DFT results

crystal; symmetry; theory; remark; formation energy from the elements [eV per atom]; observed
WO3; P6/mmm; rVV10; -; -1.97; WO3 (P21/c): formation enthalpy -842.9 kJ/mol
PtNi7; P-6m2; RPA@PBEsol; doubtful: it includes the strain energy of another functional's geometry; -0.02; -
AgInS2; Pna21; r2SCAN; -; -0.58; -
Pb5Se2S2Te; Immm; HSE06; -; -0.53; -